Simulation summary

Task: estimate the DFT (LDA) result for Zn5S3Se2 (space group C2) (remark: doubtful: it includes the strain energy of another functional's geometry).
Answer: E_f -0.83 eV/atom

Q: What does DFT-PBEsol give for NiCoSbI (space group No. 156)?
A: The E_f is 0.00 eV/atom.

Q: What does MACE-MPA-0 (machine-learned potential) give for MoAl5 (space group P6322)?
A: The E_f is -0.25 eV/atom.

Q: What does DFT-PBE give for InAl5As6 (space group No. 8) (remark: doubtful: it includes the strain energy of another functional's geometry)?
A: The E_f is -0.45 eV/atom.

Task: estimate the SevenNet-0 (machine-learned potential) result for AlCu2ScO4 (space group No. 164).
Answer: E_f -2.19 eV/atom

Task: estimate the DFT-PBE result for Ni2RuSi6 (space group No. 71).
Answer: E_f -0.38 eV/atom

Task: estimate the AM05 result for TiTa2NbO8 (space group C2/m).
Answer: E_f -2.83 eV/atom

Task: estimate the DFT-PBEsol result for In2Ga2AlPAs4 (space group Cm).
Answer: E_f -0.29 eV/atom

Task: estimate the MACE-MPA-0 (machine-learned potential) result for BiSbAsPO10 (space group No. 1).
Answer: E_f -1.52 eV/atom

Task: estimate the DFT-PBE result for Ge2Si (space group No. 12).
Answer: E_f 0.02 eV/atom

Task: estimate the DFT-PBEsol result for K2NiF4-type PbBa2O4 (remark: doubtful: it includes the strain energy of another functional's geometry).
Answer: E_f -2.07 eV/atom

Task: estimate the rSCAN result for GeSi4 (space group C2/m) (remark: doubtful: it includes the strain energy of another functional's geometry).
Answer: E_f 0.01 eV/atom

Q: What does DFT-r2SCAN give for 3R-TaS2 (space group No. 160) (remark: doubtful: it includes the strain energy of another functional's geometry)?
A: The E_f is -1.21 eV/atom.
When TaS2 (phase not stated) is measured, the formation enthalpy is -354 kJ/mol, or -1.223 eV/atom (298.15 K).

Q: What does DFT-r2SCAN give for Al3Ga2In3P8 (space group No. 8) (remark: doubtful: it includes the strain energy of another functional's geometry)?
A: The E_f is -0.53 eV/atom.

Task: estimate the DFT-PBE result for Cu6Ni (space group No. 12).
Answer: E_f 0.01 eV/atom

Task: estimate the SevenNet-0 (machine-learned potential) result for Cr2WSi6 (space group No. 21).
Answer: E_f -0.39 eV/atom

Task: estimate the PET-OMAD-S (machine-learned potential) result for a 2D slab of GaAlTeSe.
Answer: E_f -0.44 eV/atom

Task: estimate the DFT-PBEsol result for Ge3CSi4O16 (space group No. 5) (remark: doubtful: it includes the strain energy of another functional's geometry).
Answer: E_f -2.02 eV/atom

Q: What does DFT-PBEsol give for Ga4InAlN6 (space group No. 35) (remark: doubtful: it includes the strain energy of another functional's geometry)?
A: The E_f is -0.21 eV/atom.

Task: estimate the DFT-PBE result for SnCdSi2O7 (space group No. 5).
Answer: E_f -2.17 eV/atom

Q: What does MS2 give for orthorhombic CaCl2 (space group Pnnm) (remark: doubtful: it includes the strain energy of another functional's geometry)?
A: The E_f is -2.58 eV/atom.
In the lab, it shows a formation enthalpy of -795.4 kJ/mol, or -2.748 eV/atom (quoted from a thermochemical compilation).

Task: estimate the optB88-vdW result for RuC2 (space group No. 59) (remark: doubtful: it includes the strain energy of another functional's geometry).
Answer: E_f 0.51 eV/atom

Task: estimate the r2SCAN+rVV10 result for IrCo3Si4 (space group R3).
Answer: E_f -0.51 eV/atom

Task: estimate the DFT-PBEsol result for NbScS4 (space group No. 10) (remark: doubtful: it includes the strain energy of another functional's geometry).
Answer: E_f -1.33 eV/atom

Q: What does PET-MAD-S 1.6 (machine-learned potential) give for TaNbC2 (space group No. 123)?
A: The E_f is -0.72 eV/atom.

Q: What does AM05 give for InAlSc4Y2N8 (space group No. 69) (remark: doubtful: it includes the strain energy of another functional's geometry)?
A: The E_f is -1.66 eV/atom.

Task: estimate the r2SCAN+D4 result for Cd4Zn4S4Se3Te (space group No. 6).
Answer: E_f -0.80 eV/atom

Q: What does DFT (LDA) give for Al2Ga2InAs5 (space group No. 44)?
A: The E_f is -0.34 eV/atom.

Task: estimate the DFT (LDA) result for WC-type VN (space group P-6m2).
Answer: E_f -1.69 eV/atom
In experiments on VN (face centred cubic, Fm-3m), the formation enthalpy is -1.13 eV/atom.

Q: What does DFT-PBEsol give for Sn2Ge3Se2Te3 (space group No. 8)?
A: The E_f is -0.21 eV/atom.

Task: estimate the MACE-MPA-0 (machine-learned potential) result for a 2D slab of GeBi2Te4 (space group No. 160) (1 layer) (remark: doubtful: it includes the strain energy of another functional's geometry).
Answer: E_f -0.21 eV/atom

Task: estimate the DFT-r2SCAN result for HfRhGe (space group P-62m).
Answer: E_f -0.94 eV/atom